Computed values

r²SCAN+rVV10 run on ZnAl2O4 spinel (Fd-3m, #227) finished: volume = 9.4 Å³ per atom; vs experiment: volume 9.44 Å³/atom (diffraction)
r2SCAN meta-GGA run on PdAu2Se (Cmcm) finished: volume = 18.5 Å³ per atom
r²SCAN+rVV10 run on Ca6Si2O (P2_1/c, #14) finished: volume = 24.5 Å³ per atom
r²SCANh run on Zn8ScO5(BO3)2(OH)3 (C2, #5), no spin finished: volume = 12.4 Å³ per atom
r2SCAN meta-GGA run on Pt2MnAl (I4/mmm, #139) finished: volume = 14.5 Å³ per atom
r2SCAN meta-GGA run on Ca3Ni2As3 (Cmcm, #63) finished: volume = 19.7 Å³ per atom
r²SCAN+rVV10 run on arsenopyrite-type RuSbS finished: volume = 18.3 Å³ per atom
r²SCAN+rVV10 run on Ba2BiInS5 (Cmc2_1, #36) finished: volume = 27.2 Å³ per atom; vs experiment: volume 27.36 Å³/atom (293 K, diffraction)
r²SCAN+rVV10 run on Sc6Rh7Al16 (Fm-3m, #225) finished: volume = 15.9 Å³ per atom
r2SCAN meta-GGA run on Ti5Re4Zn (P4/mmm, #123) finished: volume = 15.1 Å³ per atom
r2SCAN meta-GGA run on SrO2 (Immm, #71) finished: volume = 15.2 Å³ per atom; vs experiment: SrO2 (I4/mmm): volume 13.76 Å³/atom (diffraction)
r2SCAN meta-GGA run on Ho3AlN (Pm-3m, #221) finished: volume = 21.0 Å³ per atom
HSE06 hybrid DFT run on CaAl2Se4 (Fddd, #70) finished: volume = 25.4 Å³ per atom
r2SCAN meta-GGA run on NaSrBi2 (C2/m, #12), no spin finished: volume = 37.7 Å³ per atom
r²SCAN+rVV10 run on SrZr(PO4)2 (P-1) finished: volume = 12.8 Å³ per atom
r2SCAN meta-GGA run on Pd3AuBi8 (R-3, #148) finished: volume = 26.5 Å³ per atom
r2SCAN meta-GGA run on BaLaH5 (I4_1md, #109) finished: volume = 14.5 Å³ per atom
r2SCAN meta-GGA run on L12 Fe3Ga (Pm-3m) finished: volume = 12.1 Å³ per atom; vs experiment: volume 12.67 Å³/atom (diffraction)
r2SCAN meta-GGA run on Tm2AlC (P63/mmc) finished: volume = 20.8 Å³ per atom
r2SCAN meta-GGA run on Sc11Pt4Al9 (Cmmm) finished: volume = 19.0 Å³ per atom
r2SCAN meta-GGA run on Pa15NbN16 (Im-3m, #229), no spin finished: volume = 14.8 Å³ per atom
HSE06 hybrid DFT run on ordered In0.875Al0.125As (F-43m, #216) finished: volume = 27.7 Å³ per atom
r²SCAN+rVV10 run on SrRh2Sb2 (P4/nmm, #129) finished: volume = 21.8 Å³ per atom
r²SCAN+rVV10 run on Li6AuTl (R-3m) finished: volume = 16.5 Å³ per atom